First-principles data

| Crystal | Space group | System | experimental value | Method | Remark | Result |
|---|---|---|---|---|---|---|
| Heusler LuCu2In | Fm-3m | - | - | PBE+D3(BJ) | - | calculated band-gap energy 0.0 eV |
| monoclinic AlIn3N2As2 | #6 | -0.75% [100] uniaxial strain | - | SCAN | - | mean density of states in a window of roughly ±0.2 eV centred on E_F 0.104 states/eV per atom |
| TiSO5 | Pnma | - | - | DFT (r2SCAN) | doubtful | hole effective mass (harmonic mean over directions) 1.629 m0 |
| bcc Si | - | - | Si (Fd-3m): volume 20.02 Å³/atom (300 K, diffraction) | PET-MAD-S 1.6 (machine-learned potential) | - | volume 14 Å^3/atom |
| hexagonal Cu3N | #182 | - | Cu3N (Pm-3m): density 5.84 g/cm³ (298 K) | DFT (PBE) | - | mass density 7.513 g/cm³; mean distance to the closest neighbouring atom 1.999 Å; a-axis length 4.819 Å; unit-cell parameter c 4.498 Å; avg. NN distance at the Cu site (2 neighbors) 1.999 Å |
| hexagonal ZrFe6Ge6 | #191 | under biaxial strain of -1.2% in the (11-20) plane | - | LDA (VWN) | - | net spin moment 0.6 μB/atom |
| tetragonal Na2CuBiF6 | #123 | - | - | PBE+D3 | doubtful: it includes the strain energy of another functional's geometry | enthalpy of formation -2.1 eV per atom |
| TiS2 | - | 2D sheet | - | DFT (PBE) | - | IP 5.8 eV |
| SnSiO4 | P2 | -3% uniaxial strain along [010] | - | DFT (PBEsol) | - | a-axis length 5.794 Å; length of lattice vector b 5.091 Å; unit-cell parameter c 8.423 Å; mass density 4.269 g/cm³; mean distance to the closest neighbouring atom 1.719 Å; shortest Si–neighbor distance in the first coordination shell 1.619 Å |
| rhombohedral K2ClBr | #166 | under biaxial strain of +1.5% in the (0001) plane | - | DFT (PBEsol) | - | lowest optical phonon frequency at Γ (imaginary shown as negative) 85.45 cm-1 |
| tetragonal Hf2TiSiO8 | #119 | - | - | DFT-LDA | - | calculated smallest direct gap 3.832 eV |
| zinc-blende AlAs | - | under biaxial strain of -1% in the (001) plane | - | MACE-MPA-0 (machine-learned potential) | - | strain energy per atom 1.449 meV/atom; avg. in-plane stress (+ = tension) -0.994 GPa |